Computed values

LDA predicts that a freestanding sheet of thallium iodide (+3% biaxial strain in its plane) has an E_vac − E_VBM of 5.44 eV.
LDA gives GeSi₃C₃Sn (Pm) (-2.4% biaxial strain in the (010) plane) a maximum first-shell bond length around germanium of 2.273 angstrom and a strain perpendicular to the (010) plane of 1.697 %.
SevenNet-l3i5+D3(BJ) (machine-learned potential) predicts that lutetium tantalate (P-4m2) has a V/N of 10.9 Å³/atom. Experimentally, LuTaO4 (P2/c) has a volume of 11.92 Å³/atom (diffraction).
vdW-DF-cx predicts that FeZnO₂ (P-6m2) (remark: not the ground state) has a bulk modulus K of 162 GPa.